First-principles data

PBE+D3(BJ) predicts that Sn5CdO6 (#25) (+0.5% biaxial strain in the (001) plane) has a volume of 17.2 Å³ per atom.

PET-OMAD-S (machine-learned potential) gives TaTe4 (#124) a volume of 28.8 Å³ per atom. As measured, TaTe4 (P4cc) has a volume of 28.89 Å³/atom (diffraction).

DFT-LDA predicts that TaWC2 (#166) (+3.38% shear strain between [11-20] and [0001]) has a mean distance to the nearest neighbour of 2.152 Å, a shortest distance from W to its first shell of neighbours of 2.146 Å and a longest distance from W to its first shell of neighbours of 2.208 Å.

DFT (r2SCAN) predicts that PdP2 (#15) has a volume of 16.8 Å³ per atom.

GW (G0W0 from PBE) gives 2H-MoTe2 (#194) a computed band gap of 1.05 eV. In the lab, it shows a band gap of 1.0 eV (2H).

DFT (r2SCAN) gives MgGeSi2N4 (#82) (at 16 GPa) a volume of 10.4 Å³ per atom.

DFT (PBE) predicts that B8P3As2Sb3 (#156) has a volume of 14.7 Å³ per atom.

DFT (PBEsol) predicts that AgCrSe2 (#160) (spins ferromagnetic) has a volume of 20.2 Å³ per atom. Measurements on AgCrSe2 (R3m) find a volume of 20.74 Å³/atom (300 K, diffraction).

hybrid DFT (HSE06) gives CsPbI3 (#221) a computed band gap of 1.67 eV.

DFT (PBE) gives Zr3Ge3N8 (R3) a computed smallest direct gap of 1.309 eV.

DFT (PBE) predicts that WRuIr2O8 (#65) has a bulk modulus of 260 GPa.

HSE06@PBE predicts that NaHF2 (#166) has a computed band gap of 8.99 eV.

WC predicts that VO2(R) (spins alternating (001) planes) has a net moment of 0.00 μB per atom.

DFT (PBE) predicts that HfWO5 (I4mm) has a volume of 19.6 Å³ per atom.

LAK gives TaSSe (#160) a computed band gap of 0.00 eV. In experiments on TaSSe (phase not stated), the band gap is 0 eV (a metal, no gap).

DFT (PBE) gives CaCoGe2 (#71) a net moment of 0.00 μB per atom.

DFT (PBE) gives K2O6BrCl (Cm) a mean electron mass of 0.98 electron masses.

DFT (PBEsol) predicts that Si4C3Ge (#8) (-1.5% uniaxial strain along [100]) has a volume of 12.5 Å³ per atom.

DFT (r2SCAN) predicts that HfZr3C3N (#160) (+2.4% biaxial strain in the (0001) plane, other dimensions held) has a density of states within about 0.2 eV of the Fermi level of 0.149 states/eV per atom, an energy relative to the unstrained cell of 25.83 meV/atom and a mean in-plane stress, positive in tension of 13.16 GPa.

DFT (PBE) predicts that GaBP2 (R3m) (-0.8% biaxial strain in the (0001) plane) has a lowest optical phonon at the zone centre (negative if imaginary) of 127.8 cm⁻¹.

DFT-LDA predicts that InGa3AlP5 (#160) (remark: doubtful: it includes the strain energy of another functional's geometry) has an energy of formation of -0.37 eV per atom.

DFT (PBE) gives W2NbC3 (#164) an energy of formation of -0.09 eV per atom.

RPBE gives Ta2W3Nb (#35) a density of states within about 0.2 eV of the Fermi level of 0.736 states/eV per atom.

DFT-LDA predicts that HfGeO4 (#115) has a mean electron mass of 0.23 electron masses.